{"formula": "cubic perovskite strontium tin oxide", "case": "external pressure of 8 GPa", "xc": "PBEsol", "cell volume per atom [A^3/atom]": 12.8, "measured": "SrSnO3 (Pnma) at ambient pressure: volume = 13.07 Å³/atom (diffraction)"}
{"formula": "HfZrSi2N4O2", "sg": "P1, #1", "xc": "GW (G0W0 from PBEsol)", "calculated lowest direct bandgap [eV]": 4.461}
{"formula": "Fe3CoB4", "sg": "Imm2, #44", "case": "+1% strain along [100], no Poisson relaxation", "xc": "PBE", "D(E) averaged from about 0.2 eV below to about 0.2 eV above EF [states/eV per atom]": 0.558, "spin polarization P close to the Fermi level [%]": -55.51, "highest spin moment of any atom [μB]": 1.647, "strain energy Es [meV/atom]": 0.992, "σ (uniaxial, tension positive) [GPa]": 4.291}
{"formula": "Li2BaSrCl6", "sg": "P4/mmm", "xc": "PBE+D3", "hole effective mass mh* harmonically averaged over directions [mₑ]": 0.954}
{"formula": "CdF2 (cadmium difluoride)", "sg": "P42/mnm, #136", "case": "(001) biaxial strain, ε = -2.4%", "xc": "PBE0@PBE", "calculated lowest direct bandgap [eV]": 5.651, "measured": "unstrained CdF2 (Fm-3m): smallest direct gap = 8.7 eV"}
{"formula": "HfCl4", "sg": "P2/c", "xc": "PBE+D3(BJ)", "calculated band gap [eV]": 3.97}
{"formula": "SnPtSe4", "case": "sheet, -1.5% biaxial strain in its plane", "xc": "PW91", "calculated band gap [eV]": 0.78}
{"formula": "LaIn3", "sg": "Pm-3m, #221", "xc": "PBE", "remark": "doubtful", "D(E) averaged from about 0.2 eV below to about 0.2 eV above EF [states/eV per atom]": 0.565, "mean Fermi velocity ⟨vF⟩ [10⁵ m/s]": 4.818}